Calculated properties

Mg$_{2}$ZnAl in P6$_{3}$/mmc was studied in SevenNet-l3i5 (machine-learned potential) (remark: without LO-TO splitting), where its top zone-centre optical mode equals 271 cm⁻¹.
Within LDA, CaAg2Ge2 in I4/mmm is found to have a density of states within about 0.2 eV of the Fermi energy of 0.298 states/eV per atom.
Within HSE, InGaS$_{3}$ in P6$_{1}$ is found to have a calculated energy gap of 3.24 eV. When it is measured, the band gap is 2.73 eV (imaging spectroscopic ellipsometry).
MgLu$_{2}$SiO$_{6}$ in R$\bar{3}$ was studied in r²SCAN, where its calculated energy gap equals 5.99 eV.
Pd2NiSn4 in R-3m was studied in HISS, where its calculated energy gap equals 0.00 eV.
CuBiTe$_{2}$ in I$\bar{4}$2d was studied in SevenNet-0 (machine-learned potential), where its V/N equals 34.3 Å^3/atom.
NbAuMg in P63/mmc was studied in HISS, where its calculated energy gap equals 0.00 eV.
Mg$_{3}$TaAu$_{4}$ in P4/mmm was studied in SCAN, where its V/N equals 16.7 Å^3/atom.
Within r2SCAN+rVV10, Sn$_{2}$Se$_{3}$ in R$\bar{3}$m (fixed Sn$_{2}$Te$_{3}$ cell) (remark: doubtful: it relaxed to a cell whose proportions differ from the given one's by over 8%) is found to have a density of states within about 0.2 eV of the Fermi energy of 0.094 states/eV per atom.
Within HSE, L12 NbAl$_{3}$ is found to have a calculated energy gap of 0.00 eV. In experiments on NbAl3 (phase not stated), the band gap is 0 eV (metallic, no gap).
CdMgZn$_{3}$O$_{5}$ in P1 (under uniaxial strain of -1.2% in the [010] direction) was studied in r²SCAN, where its strain energy E$_{s}$ equals 0.607 meV/atom and its uniaxial stress (+ tensile, − compressive) equals -1.208 GPa.
Within GGA-PBEsol, VGe$_{2}$ in P6$_{2}$22 is found to have a density of states within about 0.2 eV of the Fermi energy of 0.629 states/eV per atom.
Within RPA@PBEsol, CrMn$_{2}$Ir in Fm$\bar{3}$m (remark: doubtful: it includes the strain energy of another functional's geometry) is found to have a formation energy per atom of -0.20 eV atom⁻¹.
Within GGA-PBEsol, LaBi$_{2}$O$_{4}$Cl in P4/mmm ((001) biaxial strain, ε$_{∥}$ = +1%, ε$_{⊥}$ = 0) is found to have an electron effective mass m* of 0.27 m_0.
Rb2KYF6 in Fm-3m was studied in LDA, where its V/N equals 18.7 Å^3/atom.
Within r²SCAN, KRhAu$_{3}$C$_{6}$N$_{6}$ in P312 is found to have a formation energy per atom of 0.16 eV atom⁻¹.
Mo$_{2}$CrMn in Fm$\bar{3}$m was studied in SevenNet-l3i5 (machine-learned potential), where its V/N equals 13.0 Å^3/atom.
LiAgAl$_{2}$Se$_{4}$ in I$\bar{4}$2m was studied in PET-MAD-S 1.6 (machine-learned potential), where its formation energy per atom equals -0.98 eV atom⁻¹.
ZrTeSe$_{4}$ in C2/m (biaxial ε$_{∥}$ = -3%, (100) plane) was studied in v2-sregTM, where its electron effective mass m* equals 0.48 m_0.
SrYAgSe$_{3}$ in Cmcm ((100) biaxial strain, ε$_{∥}$ = +1.5%, ε$_{⊥}$ = 0) was studied in r²SCAN, where its hole effective mass (harmonic mean over directions) equals 0.487 m_0, its strain energy E$_{s}$ equals 3.567 meV/atom and its mean biaxial stress (tension positive) equals 1.500 GPa.
Ba$_{2}$IrCuAl$_{4}$ in Amm2 (biaxial ε$_{∥}$ = +1.2%, (100) plane) was studied in GGA-PBEsol, where its density of states within about 0.2 eV of the Fermi energy equals 0.586 states/eV per atom, its strain energy E$_{s}$ equals 1.961 meV/atom and its mean biaxial stress (tension positive) equals 1.179 GPa.
Within SCAN+rVV10, ScBiS$_{3}$ in R3c (biaxial ε$_{∥}$ = -2%, (0001) plane) is found to have an electron effective mass m* of 0.65 m_0.
TaCo in P4/nmm was studied in GGA-PBEsol (remark: doubtful: it relaxed to a cell whose proportions differ from the given one's by over 8%), where its formation energy per atom equals -0.11 eV atom⁻¹.
MoReGaC in P$\bar{3}$m1 (fixed MoMnGaC cell) was studied in PET-OMat-S (machine-learned potential), where its elastic stiffness c44 equals 155.7 GPa, its VRH Poisson's ratio equals 0.351, its longitudinal wave velocity of the polycrystalline aggregate equals 5.661 km/s, its polycrystalline transverse sound velocity equals 2.713 km/s and its Debye temperature derived from elastic moduli equals 393.5 K.
Within PET-MAD-S 1.6 (machine-learned potential), YScZn$_{6}$ in P4/mmm is found to have an elastic stiffness c44 of 39.55 GPa, a VRH Poisson's ratio of 0.316, a longitudinal wave velocity of the polycrystalline aggregate of 4.273 km/s, a polycrystalline transverse sound velocity of 2.217 km/s and a Debye temperature derived from elastic moduli of 283.8 K.
Within SevenNet-l3i5 (machine-learned potential), Cr$_{4}$VSe$_{8}$ in P$\bar{3}$m1 is found to have a formation energy per atom of -0.56 eV atom⁻¹.
Within GGA-PBEsol, hexagonal CrSi$_{2}$ (under uniaxial strain of +1% in the [0001] direction) (remark: without LO-TO splitting) is found to have a top zone-centre optical mode of 476 cm⁻¹. When unstrained CrSi2 (P6422) is measured, the highest zone-centre phonon is 456 cm⁻¹ (single crystal, 295 K, circularly polarised Raman).
Within HSE, Zr$_{2}$Ni$_{4}$GaSb in P$\bar{3}$m1 (under uniaxial strain of -2% in the [1$\bar{1}$00] direction) is found to have a density of states within about 0.2 eV of the Fermi energy of 0.399 states/eV per atom, a strain energy E$_{s}$ of 3.794 meV/atom and a uniaxial stress (+ tensile, − compressive) of -4.228 GPa.
Within SevenNet-l3i5 (machine-learned potential), Ge$_{2}$Te$_{2}$Se in Cmc2$_{1}$ (remark: doubtful: it relaxed to a cell whose proportions differ from the given one's by over 8%) is found to have a V/N of 27.4 Å^3/atom.
Within WC, Au$_{12}$InSn$_{2}$ in I4/m is found to have a density of states within about 0.4 eV of the Fermi energy of 0.268 states/eV per atom.
Within M06, LaSc3As4Se4 in Pm (+2.25% biaxial strain in the (010) plane) is found to have a calculated smallest valence-to-conduction band gap at the same k-point of 1.807 eV.
Within r2SCAN+SOC, Ca2MgAg4Ga3 in P-4m2 is found to have a formation energy per atom of -0.29 eV atom⁻¹.